{"compound": "monoclinic platinum nickel germanide PtNiGe2", "space_group": "#11", "system": "(010) facet, 5.5 Å thick film", "method": "r2SCAN+rVV10", "N(E) within ~0.2 eV of E_F [states/eV per atom]": 0.531}
{"compound": "HInO2", "space_group": "Pmn21", "system": "(100) surface, 8.2 Å film", "measured": "HInO2 (Pmn21): optical gap = 3.7 eV (at an unstated temperature, by diffuse reflectance, on a powder)", "method": "GGA-PBEsol", "calculated band gap E_g [eV]": 1.59}
{"compound": "β-lead monoxide", "space_group": "#57", "system": "Ag incorporated on the Pb sublattice, 1 of 16 replaced", "measured": "undoped PbO (massicot, Pbcm): band gap = 2.8 eV", "method": "HSE06@PBE", "calculated largest energy gap near the Fermi level [eV]": 1.654, "calculated E_gap (HOMO-LUMO) [eV]": 1.091, "net magnetic moment of the simulation cell (spin only) [μ_B]": 0.998, "highest spin magnetic moment among all atomic sites [μ_B]": 0.320}
{"compound": "hexagonal manganese antimonide", "space_group": "#194", "system": "(10-10) facet, 13.8 Å thick film", "method": "r²SCAN", "N(E) within ~0.2 eV of E_F [states/eV per atom]": 0.387, "spin polarization near the Fermi level [%]": -2.86, "highest spin magnetic moment among all atomic sites [μ_B]": 3.702}
{"compound": "trigonal ordered Cd0.5Zn0.5O", "space_group": "#156", "system": "(11-20) facet, 8.4 Å thick film", "method": "GGA-PBEsol", "E_vac − E_VBM [eV]": 5.76}
{"compound": "clausthalite (lead(II) selenide)", "measured": "band gap = 0.27 eV (halite)", "method": "HSE06@PBE", "calculated band gap E_g [eV]": 0.43}
{"compound": "tetragonal copper cadmium titanium sulfide Cu2CdTiS4", "space_group": "#121", "system": "(100) facet, 13.6 Å thick film", "method": "r²SCAN", "calculated band gap E_g [eV]": 0.70}
{"compound": "monoclinic ordered Sc0.6Ga0.4N", "space_group": "#12", "system": "neutral missing Ga atom, 30-atom supercell, referenced to the pure elements", "method": "GGA-PBEsol", "formation enthalpy [eV]": 5.23}
{"compound": "trigonal aluminum gallium nitride Al5GaN6", "space_group": "#157", "system": "(10-10) facet, 14.1 Å thick film", "method": "r2SCAN+D4", "electron affinity χ [eV]": 2.52}
{"compound": "rhombohedral nickel cobalt silicide NiCoSi4", "space_group": "#166", "system": "neutral antisite Ni on the Co sublattice, 24-atom supercell", "method": "DFT-LDA", "N(E) within ~0.4 eV of E_F [states/eV per atom]": 0.197}
{"compound": "orthorhombic Ru3Pt intermetallic", "space_group": "#44", "system": "(100) facet, 8.1 Å thick film", "method": "r2SCAN+SOC", "remark": "doubtful: it includes the strain energy of another functional's geometry", "E_surf [J m⁻²]": 3.09}
{"compound": "MgCdZn2O4", "space_group": "Amm2", "system": "(010) surface, 12.0 Å film", "method": "MACE-MPA-0 (machine-learned potential)", "E_surf [J m⁻²]": 2.00}
{"compound": "HfO2", "space_group": "P42/nmc", "system": "(100) surface, 5.4 Å film", "method": "GGA-PBEsol", "E_surf [J m⁻²]": 1.91}
{"compound": "trigonal ordered W0.5Mo0.5Al5", "space_group": "#149", "method": "GGA-PBEsol", "N(E) within ~0.4 eV of E_F [states/eV per atom]": 0.192}
{"compound": "trigonal ordered Mg0.5Cd0.5S0.5Se0.5", "space_group": "#156", "method": "HSE06@PBE", "calculated smallest direct gap [eV]": 2.655}
{"compound": "Zn3Cd5S4Se2Te2", "space_group": "Cm", "method": "r²SCAN", "mass density [g cm⁻³]": 5.155, "mean NN distance [angstrom]": 2.468, "unit-cell edge length a [angstrom]": 13.74, "b-axis lattice constant [angstrom]": 8.343, "cell length c [angstrom]": 9.975, "conventional-cell β [degrees]": 132.9}